Calculated properties

Formula & Space group & System & experiment & Theory & Calculated electronic band gap [eV] \\
\hline
ScIn₂AlN₄ & C2/m, no. 12 & - & - & HSE06 hybrid DFT & 2.63 \\
AgNCO & P2₁/m, no. 11 & uniaxially strained by -3% along [100] & - & MN12-L & 2.88 \\
W₆GeSi & Pm-3, no. 200 & - & - & rev-vdW-DF2 & 0.00 \\
Au₃Sn₂In & P-6m2, no. 187 & - & - & HSE06 hybrid DFT & 0.00 \\
NbMo7 & Cmmm & - & - & DFT (PBEsol) & 0.00 \\
Hf₃PtS₃Se₅ & P3m1, no. 156 & (0001) biaxial strain, ε = +1% & - & HISS+SOC & 0.98 \\
IrAuSn₄ & P4/mmm, no. 123 & - & - & DFT (PBEsol) & 0.00 \\
RaBaSrSe₃ & C2/m, no. 12 & - & - & DD-r2SCANH & 3.64 \\
In₂TeSe & Cm, no. 8 & - & - & evGW@r2SCAN & 1.36 \\
Ba₂AgAu & P3m1, no. 156 & - & - & HSE06 hybrid DFT & 0.00 \\
CsRbLa₂O₄ & P-6m2, no. 187 & (0001) biaxial strain, ε = -1.5% & - & DFT-LDA & 2.96 \\
In₅PAs₄ & I-4m2, no. 119 & (001) biaxial strain, ε = +2.4% & - & r2SCAN meta-GGA & 0.00 \\
KAg₂PTe₄ & I-42m, no. 121 & - & - & HSEsol & 0.71 \\
Co₄P₄SeS₃ & R3, no. 146 & (10-10) biaxial strain, ε = +1.2% & - & r2SCAN meta-GGA & 1.22 \\
AlPdNiIn & F-43m, no. 216 & - & - & r2SCAN meta-GGA & 0.00 \\
t-hafnia & - & under 7.5 GPa & HfO2 (P21/c) at ambient pressure: band gap = 5.9 eV & M06-SX & 6.76 \\